At the r2SCAN meta-GGA level, Hg2MoO4 [Cmcm] shows a mh* along the heaviest direction of 2.13 m_0, a splitting between the top two valence bands at the VBM of 0.72 eV, a minimum interband spacing to the next-higher band over near-edge electron states of 0.80 eV, a minimum energy spacing between the highest and second-highest valence bands near the band edge of 0.57 eV, an abs(Ec↑ − Ec↓) of 0.00 eV and a magnitude of the exchange splitting of the valence band edge of 0.00 eV.

At the an independent-particle absorption spectrum (r2SCAN, shifted to HSE06's gap) level, SrSnS3 [Pnma] shows an independent-particle electronic dielectric constant of 6.89, a long-wavelength birefringence in the independent-particle approximation of 0.124, an independent-particle refractive index in the long-wavelength limit of 2.62, a polarization-dependent absorption edge shift of 0.33 eV and a theoretical optical absorption edge minus bandgap of 0.38 eV.

Measurements on K2PtCl4 (P4/mmm) find a highest zone-centre phonon of 333 cm⁻¹ (powder, Raman). According to r2SCAN meta-GGA, K2PtCl4 [P4/mmm] (remark: without LO-TO splitting) has a highest Γ-point phonon frequency of 328 cm-1.

When PbF2 (phase not stated) is measured, the static permittivity is 26.3 (298 K). According to r2SCAN meta-GGA, PbF2 [Amm2] has a static εr of 67.